Calculations on W2TiN in P4/nmm with DFT-PBEsol yield a cell volume per atom of 12.7 Å³/atom.
Calculations on MgCd3S4 in R3m with PET-MAD-S 1.6 (machine-learned potential) yield a cell volume per atom of 24.7 Å³/atom.
With DFT-HSE06, we obtain for Al2SbAs in Cmmm (3 + 3 superlattice) a cell volume per atom of 27.2 Å³/atom.
Calculations on Mg2SrAs2 in I4/mmm with DFT-PBEsol yield a cell volume per atom of 23.8 Å³/atom.
Calculations on ZnMgS2 in P3m1 (superlattice with 1/1 periodicity) with DFT-r2SCAN yield a cell volume per atom of 21.1 Å³/atom.
With MACE-MPA-0 (machine-learned potential), we obtain for Hf2SiGeO8 in I-4m2 (superlattice with 1/1 periodicity) a cell volume per atom of 11.4 Å³/atom.
Calculations on Au in P6/mmm with PET-OMat-S (machine-learned potential) yield a cell volume per atom of 19.3 Å³/atom. In the lab, Au (Fm-3m) shows a volume of 16.96 Å³/atom (diffraction).
With SOGGA, we obtain for Pd3Co4Fe in I4/mmm a cell volume per atom of 12.1 Å³/atom.